First-principles data

With DFT (PBEsol), we obtain for YNi2Si2 (I4/mmm) an average volume per atom of 14.6 Å³ per atom. Measurements on it find a volume of 14.97 Å³/atom (diffraction). With DFT (PBEsol), we obtain for O3-NaRhO2 (R-3m) (+1.5% biaxial strain in the (0001) plane) an average volume per atom of 10.9 Å³ per atom. In the lab, unstrained NaRhO2 (R-3m) shows a volume of 10.75 Å³/atom (diffraction). With r2SCAN+D3(BJ), we obtain for aluminum nitride (AlN) (+0.75% (0001) biaxial strain) an average volume per atom of 10.4 Å³ per atom. In experiments on unstrained AlN (P63mc), the volume is 10.43 Å³/atom (diffraction). With rev-vdW-DF2, we obtain for NbWTe4 (P-6m2) (+1% [1-100] uniaxial strain) an average volume per atom of 26.1 Å³ per atom. Calculations on BaPbZr2O6 (Pmm2) (-1.5% (100) biaxial strain) with DFT (PBEsol) yield an average volume per atom of 14.2 Å³ per atom. With DFT (PBEsol), we obtain for Co3PdSi4 (R3) (-2% biaxial strain in the (10-10) plane) an average volume per atom of 11.1 Å³ per atom. With PBE+D3(BJ), we obtain for InPS2Te2 (C2) an average volume per atom of 29.3 Å³ per atom. With MACE-MPA-0+D3(BJ) (machine-learned potential), we obtain for InGaAlSb3 (Cm) (started as Cm (form 2)) an average volume per atom of 30.6 Å³ per atom. Calculations on Sr2PtSO6 (I4/m) with MACE-MPA-0 (machine-learned potential) yield an average volume per atom of 12.7 Å³ per atom. With DFT (PBE), we obtain for WMo2C3 (P-6m2) an average volume per atom of 10.5 Å³ per atom. With DFT (PBEsol), we obtain for V3Hf2Ta3C8 (Pm) (+2% (100) biaxial strain) an average volume per atom of 10.9 Å³ per atom. Calculations on Y3TiO6 (P-62m) (-1% (0001) biaxial strain) with MACE-MPA-0 (machine-learned potential) yield an average volume per atom of 17.4 Å³ per atom. With MACE-MPA-0+D3(BJ) (machine-learned potential), we obtain for 8H-zinc sulfide (P63mc) an average volume per atom of 19.5 Å³ per atom. When it is measured, the volume is 19.71 Å³/atom (8-layer polytype, diffraction). Calculations on L12-ordered CuPt3 with MEAM (force field) yield an average volume per atom of 14.4 Å³ per atom. With DFT (LDA), we obtain for Ge2VSbSe5 (P3m1) an average volume per atom of 21.6 Å³ per atom. Calculations on SnGeSi4O12 (C2) with DFT (PBEsol) yield an average volume per atom of 13.5 Å³ per atom. Calculations on GeC3 (Pmm2) with PBE+D3(BJ) yield an average volume per atom of 11.7 Å³ per atom. With PET-MAD-S 1.6 (machine-learned potential), we obtain for FeB-type hafnium monosilicide an average volume per atom of 16.9 Å³ per atom. Measurements on it find a volume of 16.97 Å³/atom (diffraction). With MACE-MPA-0 (machine-learned potential), we obtain for Li2NbTaO6 (R3) an average volume per atom of 11.7 Å³ per atom. With MACE-MPA-0 (machine-learned potential), we obtain for NdAuAl (P63/mmc) an average volume per atom of 22.7 Å³ per atom. With MACE-MPA-0 (machine-learned potential), we obtain for LuCuSn (P63mc) an average volume per atom of 20.8 Å³ per atom. With DFT (PBEsol), we obtain for NiAl2 (C2/m) an average volume per atom of 13.2 Å³ per atom. Calculations on diopside (CaMgSi2O6) (C2/c) (+0.75% uniaxial strain along [010]) with DFT (PBE) yield an average volume per atom of 11.5 Å³ per atom. Experiment gives unstrained CaMgSi2O6 (C2/c) a volume of 10.98 Å³/atom (diffraction). With vdW-DF2, we obtain for O3-sodium cobalt oxide (+1.6% [1-100] uniaxial strain) an average volume per atom of 10.3 Å³ per atom.